Calculated properties

GGA-PBEsol gives ZrW4C5 [#187] a density of states within about 0.2 eV of the Fermi level of 0.346 states/eV per atom.
WC gives BaFeF4 [Cmc21] (spins ferromagnetic) a largest spin moment on one atom of 3.622 μB. As measured, BaFeF4 (Cmc21) has an ordered moment of 4.1 μB (for Fe, 4.2 K).
GFN1-xTB (tight binding) predicts that Al5P2As2Sb [#119] has a volume of 22.1 Å³ per atom.
TPSS predicts that CuAgCl2 [P4/mmm] (on the lattice of NaAgCl2) has a calculated band gap of 0.17 eV.
PET-OMat-S (machine-learned potential) gives CdCo2SnO6 [#146] a shear modulus (Hill average) of 74.90 GPa, a Young's modulus (Hill average) of 193.0 GPa, an elastic constant C11 of 260.8 GPa, an elastic constant C12 of 109.4 GPa, an elastic constant C13 of 99.84 GPa and an elastic constant C33 of 233.3 GPa.
GGA-PBEsol gives HfZrO4 [#59] (uniaxial [100] strain of +1.6%, laterally clamped) a mean distance to the nearest neighbour of 2.071 Å, a shortest distance from Zr to its first shell of neighbours of 2.071 Å and a longest distance from Zr to its first shell of neighbours of 2.087 Å.
MACE-MPA-0 (machine-learned potential) predicts that kesterite Cu2ZnSnSe4 [#82] (pressure: 1 GPa) has a volume of 23.5 Å³ per atom. In the lab, Cu2ZnSnSe4 (I-42m) at ambient pressure shows a volume of 22.93 Å³/atom (diffraction).
AM05 gives HfMn3Fe3SiGe5 [#3] (ε_biax = -1.6% in the (100) plane) a net magnetic moment of 0.69 μB per atom.
GGA-PBEsol predicts that GeSi5C5Sn [R3] (-2% biaxial strain in the (0001) plane) (remark: doubtful) has a mean electron effective mass of 0.38 electron masses.
MACE-MPA-0 (machine-learned potential) gives Mn2SiB [#31] a bulk modulus of 177 GPa.
PET-OMAD-S (machine-learned potential) predicts that zincblende AlN (ε_biax = +0.8% in the (110) plane) has a volume of 10.6 Å³ per atom. As measured, unstrained AlN (P63mc) has a volume of 10.43 Å³/atom (diffraction).
GGA-PBEsol gives CoNi2Cu [#12] (ε_biax = -1% in the (001) plane) a longest distance from Ni to its first shell of neighbours of 2.519 Å and a strain normal to the (001) plane of 1.002 %.
GGA-PBEsol predicts that Ga4AsSb3 [#38] has a volume of 27.1 Å³ per atom.
GGA-PBEsol predicts that B11 TiCu (biaxially strained by +1% in the (100) plane, cell otherwise fixed) has a mean distance to the nearest neighbour of 2.585 Å, a shortest distance from Ti to its first shell of neighbours of 2.626 Å and a longest distance from Ti to its first shell of neighbours of 3.158 Å.
optB88-vdW predicts that BaSrTi2O6 [I4mm] (-1% biaxial strain in the (100) plane) has a calculated band gap of 1.82 eV. Experimentally, Ba0.5Sr0.5TiO3 (alloy, Pm-3m) has an optical gap of 3.05 eV (film, spin-coated at 5500 rpm on Si, annealed at 850 C, Tauc plot from reflectance).
WC gives triphylite (LiFePO4) (ε_biax = +1% in the (001) plane) a largest spin moment on one atom of 3.580 μB. Experimentally, unstrained LiFePO4 (olivine, orthorhombic, Pnma) has an ordered moment of 4.09 μB (for Fe, quoted from earlier work).
GGA-PBEsol predicts that Fe2CoPd [#123] (remark: doubtful) has a density of states at the Fermi level of 0.704 states/eV per atom.
EAM (force field) gives Al [#225] a volume of 16.6 Å³ per atom. In experiments on it, the volume is 16.41 Å³/atom (diffraction).
HSE predicts that ScTaO4 [#65] (ε_biax = -3% in the (100) plane) has a calculated smallest direct gap of 4.072 eV.
GGA-PBEsol gives NdNaOS [#129] a net magnetic moment of 0.75 μB per atom.
GGA-PBEsol predicts that Ni3Al4 [#12] (uniaxial strain ε = -1% along [010]) has a calculated band gap of 0.00 eV.
GGA-PBEsol predicts that FeNi [#221] has a net magnetic moment of 1.74 μB per atom. As measured, Fe0.5Ni0.5 (alloy, Fm-3m) has a saturation moment per atom of 1.69 μB (experimental value quoted from Swartzendruber et al.).
rVV10 gives hexagonal Ge2Sb2Te5 [#164] a volume of 31.6 Å³ per atom.
GGA-PBEsol gives rock-salt ZnTe [Fm-3m] a density of states within about 0.2 eV of the Fermi level of 0.513 states/eV per atom and a mean Fermi velocity of 6.316 10⁵ m/s.